Simulation summary

## Cu1 In1 Sn1 (space group #216)
HSE results
lowest optical phonon at the zone centre (negative if imaginary): 112.8 cm⁻¹

## C1 Ge3 Si2 (space group #44), +1.5% shear strain between [010] and [100]
HSE results
remark: doubtful
theoretical smallest direct gap: 0.638 eV

## Hf1 Se6 Te2 Zr3 (space group #156)
HSEsol results
theoretical band gap: 0.00 eV

## PdAg (space group Pm-3m)
DFT-LDA results
theoretical band gap: 0.00 eV

## Ag1 Ga2 Na1 Te4 (space group #82), -1.5% biaxial strain in the (001) plane
HSE results
lowest optical phonon at the zone centre (negative if imaginary): 28.28 cm⁻¹

## As2 Ga2 In1 Sb1 (space group #8)
r²SCAN results
volume: 26.8 Å³ per atom

## Ca2 Ni3 P4 (space group #115)
r²SCAN results
resistivity at 300 K: 24.3 μΩ cm

## NiCu2Sn4 (space group C2/m)
OFR2 results
remark: doubtful: it includes the strain energy of another functional's geometry
formation energy: -0.06 eV per atom

## As4 Ga4 In1 P1 (space group #160), at 2 GPa
GFN1-xTB (tight binding) results
volume: 23.2 Å³ per atom

## CsK2RhCl6 (space group R-3), at 6 GPa
SevenNet-0 (machine-learned potential) results
volume: 25.0 Å³ per atom

## Br6 Cs1 Sb1 Zn1 (space group #149)
r2SCAN+D3(BJ) results
formation energy: -1.25 eV per atom

## As1 Ga2 P1 (space group #156), +2.25% shear strain between [11-20] and [1-100]
PBE0-1/3 results
theoretical smallest direct gap: 2.674 eV
measured: GaP0.5As0.5 (alloy, F-43m): smallest direct gap = 2.04 eV (polycrystal, 1e+17 carriers per cm³, 300 K, electroreflectance)

## MgGa2 (space group P6/mmm)
r2SCAN-L results
formation energy: -0.05 eV per atom
measured: MgGa2 (phase not stated): formation enthalpy = -34.2 kJ/mol (referred to solid Mg and solid Ga)

## InVO$_{4}$-V, -0.75% biaxial strain in the (100) plane
r2SCAN+SOC results
volume: 10.9 Å³ per atom
measured: unstrained InVO4 (Cmcm): volume = 13.53 Å³/atom (diffraction)

## C2 N4 Nb1 V5 (space group #38), on the lattice of Ta5NbC2N4
optB86b-vdW results
density of states within about 0.4 eV of the Fermi level: 0.444 states/eV per atom

## Ba1 Cu1 Sn1 (space group #187)
GGA-PBEsol results
bulk modulus: 45 GPa

## Al1 Cu1 Ga2 Ir2 Ti3 (space group #38)
GGA-PBEsol results
volume: 14.5 Å³ per atom

## Cu1 Zn2 Zr3 (space group #99)
PBEsol+SOC results
density of states within about 0.2 eV of the Fermi level: 0.736 states/eV per atom

## rock-salt SnTe (space group Fm-3m)
DFT-LDA results
volume: 30.5 Å³ per atom
measured: volume = 31.55 Å³/atom (diffraction)

## B2 PdIn
optB88-vdW results
remark: without LO-TO splitting
highest zone-center phonon frequency: 128 cm⁻¹

## Cl1 O2 Rb1 (space group #63)
PBEsol+D3(BJ) results
remark: without LO-TO splitting
highest zone-center phonon frequency: 824 cm⁻¹

## KTl2TaO4 (space group Cm), -0.5% biaxial strain in the (001) plane
optB86b-vdW results
theoretical smallest direct gap: 3.206 eV

## Nb1 Re2 Zr1 (space group #123)
GGA-PBEsol results
remark: without LO-TO splitting
highest zone-center phonon frequency: 282 cm⁻¹

## C2 Li2 Mg1 O6 (space group #166)
GGA-PBEsol results
lowest optical phonon at the zone centre (negative if imaginary): -214.6 cm⁻¹